First-principles data

Within PBE, In<sub>3</sub>AlGa<sub>2</sub>N<sub>6</sub> (No. 157) is found to have a volume of 14 Å^3/atom.
ZrSiGe2 (R3m) was studied in PBEsol, where its volume equals 24 Å^3/atom.
Within r2SCAN, post-perovskite calcium ruthenium trioxide is found to have a volume of 11 Å^3/atom. In experiments on CaRuO3 (Pnma), the volume is 11.29 Å³/atom (diffraction).
SnGeSb<sub>4</sub>Te<sub>8</sub> (No. 8) (-1% biaxial strain parallel to (100)) was studied in PBE+D3(BJ), where its volume equals 31 Å^3/atom.
Within PBEsol, Hf3SnO8 (I-42m) is found to have a volume of 11 Å^3/atom.
Within SevenNet-l3i5 (machine-learned potential), CoNi2B3 (Amm2) (+2% biaxial strain in the (001) plane) is found to have a volume of 8 Å^3/atom.
TaNb<sub>6</sub>P<sub>7</sub> (No. 166) was studied in PET-MAD-S 1.6 (machine-learned potential), where its volume equals 16 Å^3/atom.
Within LDA, SnMoS4 (P-6m2) (+0.75% biaxial strain in the (0001) plane) is found to have a volume of 19 Å^3/atom.
Within MACE-MPA-0 (machine-learned potential), Mg<sub>2</sub>SnGeO<sub>6</sub> (No. 146) (-2% biaxial strain parallel to (11-20)) is found to have a volume of 10 Å^3/atom.
Within PBEsol, LiZn (No. 166) is found to have a volume of 14 Å^3/atom. Experimentally, LiZn (Fd-3m) has a volume of 15.14 Å³/atom (diffraction).
Cs2RbTaO8 (I-42m) was studied in SevenNet-0 (machine-learned potential), where its volume equals 19 Å^3/atom.
IrCo2NiCu4 (P4/mmm) was studied in PET-OMat-S (machine-learned potential), where its volume equals 12 Å^3/atom.
Within optB88-vdW, CdZn2S2Se (I-4m2) (-1% uniaxial strain along [100]) is found to have a volume of 23 Å^3/atom.
Within rigid-ion Morse (force field), tetragonal rutile tin dioxide (-1% [001] uniaxial strain) is found to have a volume of 12 Å^3/atom. Experiment gives unstrained SnO2 (P42/mnm) a volume of 11.92 Å³/atom (diffraction).
Within PBEsol, cubic strontium zirconate (No. 221) is found to have a volume of 14 Å^3/atom. In experiments on SrZrO3 (Pnma), the volume is 13.79 Å³/atom (diffraction).
Zr<sub>2</sub>CoAg (No. 38) (-1% biaxial strain parallel to (010)) was studied in PBE, where its volume equals 18 Å^3/atom.
β-tin-type indium antimonide (-1% biaxial strain parallel to (001)) was studied in PET-OMAD-S (machine-learned potential), where its volume equals 26 Å^3/atom. In experiments on unstrained InSb (F-43m), the volume is 34.12 Å³/atom (diffraction).
AuScCl4 (C2/m) was studied in PET-MAD-S 1.6+D3(BJ) (machine-learned potential), where its volume equals 25 Å^3/atom.
Within PBEsol, niobium phosphide (NbP) (No. 109) is found to have a volume of 16 Å^3/atom.
PbCdS<sub>2</sub> (No. 156) (pressure: 4 GPa) was studied in PET-OMat-S (machine-learned potential), where its volume equals 28 Å^3/atom.
NbWGe2 (Pmmm) (at 3 GPa) was studied in LDA, where its volume equals 15 Å^3/atom.
Within MACE-MPA-0 (machine-learned potential), CuPt-ordered Ga2PAs (R3m) (-1.5% uniaxial strain along [0001]) is found to have a volume of 22 Å^3/atom.
Within PBE, Cu<sub>3</sub>Al (No. 123) (-3% [001] uniaxial strain) is found to have a volume of 13 Å^3/atom.
HfNb<sub>3</sub>N<sub>4</sub> (No. 8) was studied in r2SCAN, where its volume equals 11 Å^3/atom.
Au<sub>2</sub>Ag<sub>3</sub>In<sub>3</sub> (No. 25) was studied in PBEsol, where its volume equals 19 Å^3/atom.
Within PBE, Mg<sub>2</sub>SnTe<sub>3</sub> (No. 71) is found to have a volume of 29 Å^3/atom.
Within SevenNet-l3i5 (machine-learned potential), PtNi<sub>3</sub>Ge<sub>4</sub> (No. 6) is found to have a volume of 14 Å^3/atom.
Within PBEsol, PbNbO3 (Pm-3m) is found to have a volume of 13 Å^3/atom.
HfSnO<sub>4</sub> (No. 65) (-2.4% [100] uniaxial strain) was studied in optB88-vdW, where its volume equals 12 Å^3/atom.
Within PET-OMAD-S (machine-learned potential), Hg<sub>3</sub>S<sub>2</sub>Se (No. 156) is found to have a volume of 26 Å^3/atom.
Cd2ZrTiO4S2 (I4mm) was studied in PBE, where its volume equals 17 Å^3/atom.
Within PBEsol, Pt<sub>2</sub>NiPdGe<sub>2</sub>Si<sub>2</sub> (No. 6) is found to have a volume of 15 Å^3/atom.